WS2, doped with 10^20.68 cm⁻³ Nb, grown at 950 °C with anion share 0.9
functional: VASP (PBEsol with hybrid band edges)
log₁₀ of the hole density in cm⁻³: 20.68
chemical-potential supersaturation: 0.158 eV

P1 S25 Tl1 Zn25 in R3
functional: r2SCAN
volume: 19.9 Å³/atom

CaNi2Ge2 in I4/mmm
functional: r2SCAN
ρ: 6.15 g/cm3
formation energy ΔE_cp relative to the most competing phases: -43 meV atom⁻¹
cohesive energy of the solid: 4.39 eV/atom
D(E_F): 0.58 per eV per atom

ThGeS in I4/mmm
functional: PBE
volume: 22.5 Å³/atom
experimental value: volume = 22.18 Å³/atom (diffraction)

MgTe alloyed with 40% ZnTe, co-doped with 10^20.6 cm⁻³ Li and 10^20.5 cm⁻³ Al and grown at 1000 °C with an anion share of 1
functional: our DFT code (r2SCAN)
log₁₀ of the hole density in cm⁻³: 19.66
log10 dopant solubility [cm^-3]: 21.07
chemical-potential supersaturation: -0.125 eV

Ir on BO₂-terminated BaZrO₃ under −1.5% strain with Ti in the oxide surface region
functional: PBEsol slabs in finite fields
dead-layer equivalent oxide thickness: 0.506 Å of SiO₂
capacitor equivalent oxide thickness t_eq: 1.97 angstrom

Al3 As4 Na3 O16 in P1̄
functional: a learned potential, on a structure that the potential relaxed and DFT didn't
V_MLIP (MLIP-relaxed geometry, not DFT-relaxed): 11.84 Å³/atom
energy of formation ΔE_f from a machine-learned interatomic potential at the geometry optimized with that potential rather than DFT: -2.211 eV/atom
MLIP energy above competing phases (MLIP-relaxed structure, no DFT relaxation): 65 meV atom⁻¹

potassium hafnium chloride K₂HfCl₆ in P2₁/c
functional: r2SCAN+rVV10
net spin moment: 0.00 μB/atom

strontium bismuth sulfide Sr₂Bi₂S₅ in P3̄m1
functional: r2SCAN
r2SCAN high-frequency relative permittivity: 7.49

intermetallic Cs₂Ba₈Pt₃Au₇ in Amm2
functional: PBE
ρ: 7.99 g/cm3
formation energy ΔE_cp relative to the most competing phases: 29 meV atom⁻¹
cohesive energy of the solid: 3.38 eV/atom
D(E_F): 0.55 per eV per atom

cesium iron fluoride CsFeF₄ in P4/mmm
functional: r2SCAN
net spin moment: 0.00 μB/atom

Au1 F1 O1 in P2₁/c
functional: HSE06
calculated minimum direct band gap: 2.44 eV